When SnGeSi4 (Imm2, orthorhombic) is calculated with GFN1-xTB (tight binding) (remark: without LO-TO splitting), the ω_max(Γ) is 459 cm-1. We ran PBEsol on Sn3Ge2C (I-4m2) (-2% uniaxial strain along [001]) (remark: without LO-TO splitting) and found that its ω_max(Γ) is 431 cm-1. When sodium tetraiodoaluminate (I-4, tetragonal) is calculated with PET-OMat-S (machine-learned potential) (remark: without LO-TO splitting), the ω_max(Γ) is 324 cm-1. We ran HISS on In2ScYN4 (P4mm, tetragonal) (+2% biaxial strain in the (001) plane, other dimensions held) (remark: without LO-TO splitting) and found that its ω_max(Γ) is 659 cm-1. When Mo2Si3C5 (R3m, rhombohedral) is calculated with PBEsol (remark: without LO-TO splitting), the ω_max(Γ) is 788 cm-1. When delta-gallium selenide (P6_3mc, hexagonal) is calculated with CHGNet 0.3.0+D3(BJ) (machine-learned potential) (remark: without LO-TO splitting), the ω_max(Γ) is 209 cm-1. Experiment gives GaSe (ε, P-6m2) a highest zone-centre phonon of 308 cm⁻¹ (298 K, A1' mode, Raman). We ran HSE06 on Hf4PtZn (Cmmm) (remark: without LO-TO splitting) and found that its ω_max(Γ) is 180 cm-1. We ran LDA on SnCuP2 (I-42d, tetragonal) (remark: without LO-TO splitting) and found that its ω_max(Γ) is 346 cm-1. When IrBaSiO6 (P312, trigonal) is calculated with PBEsol (remark: doubtful; without LO-TO splitting), the ω_max(Γ) is 735 cm-1. When Ru2MnNb (P4/mmm, tetragonal) is calculated with r2SCAN (remark: without LO-TO splitting), the ω_max(Γ) is 260 cm-1. We ran PBEsol on Al4NAs3 (Amm2, orthorhombic) (remark: without LO-TO splitting) and found that its ω_max(Γ) is 550 cm-1. We ran PET-MAD-S 1.6 (machine-learned potential) on V2Ta Laves phase (Fd-3m, cubic) (+0.8% biaxial strain in the (111) plane) (remark: without LO-TO splitting) and found that its ω_max(Γ) is 315 cm-1. We ran r2SCAN on LaAcK2Se4 (P2/m, monoclinic) (remark: without LO-TO splitting) and found that its ω_max(Γ) is 160 cm-1. When PtSeO4 (I-4, tetragonal) is calculated with r2SCAN (remark: without LO-TO splitting), the ω_max(Γ) is 770 cm-1. We ran HSE06 on GeSiC (P-3m1, trigonal) (remark: without LO-TO splitting) and found that its ω_max(Γ) is 937 cm-1. When Ni5Ta (P-62m, hexagonal) is calculated with r2SCAN (remark: without LO-TO splitting), the ω_max(Γ) is 295 cm-1. When Sc2GeTe (P6_3/mmc, hexagonal) (+2.4% uniaxial strain along [11-20]) is calculated with PBEsol (remark: without LO-TO splitting), the ω_max(Γ) is 262 cm-1. We ran PET-OMat-S+D3(BJ) (machine-learned potential) on lutetium sulfide (Pnma, orthorhombic) (on the lattice of Sb2S3) (remark: without LO-TO splitting) and found that its ω_max(Γ) is 303 cm-1. Experiment gives Lu2S3 (R-3c) a highest zone-centre phonon of 312 cm⁻¹ (doped, highest Raman peak). We ran rev-vdW-DF2 on CaF2-type platinum dialuminide (-2.4% uniaxial strain along [111]) (remark: without LO-TO splitting) and found that its ω_max(Γ) is 296 cm-1. When CsAgTe (P4/nmm) is calculated with PBEsol (remark: without LO-TO splitting), the ω_max(Γ) is 113 cm-1. We ran r2SCAN+D3(BJ) on 3R-indium monoselenide (-3% uniaxial strain along [1-100], other dimensions held) (remark: without LO-TO splitting) and found that its ω_max(Γ) is 235 cm-1. Measurements on unstrained InSe (γ (3R), R3m) find a highest zone-centre phonon of 225 cm⁻¹ (single crystal, A1 nonpolar mode, Raman scattering). We ran r2SCAN on cadmium cyanamide (R-3m, rhombohedral) (remark: without LO-TO splitting) and found that its ω_max(Γ) is 2074 cm-1. When Ga2ZnGeO6 (P-3m1, trigonal) is calculated with LDA (remark: without LO-TO splitting), the ω_max(Γ) is 800 cm-1. When Sr2CN2F2 (P-3m1, trigonal) is calculated with optPBE-vdW (remark: without LO-TO splitting), the ω_max(Γ) is 2073 cm-1.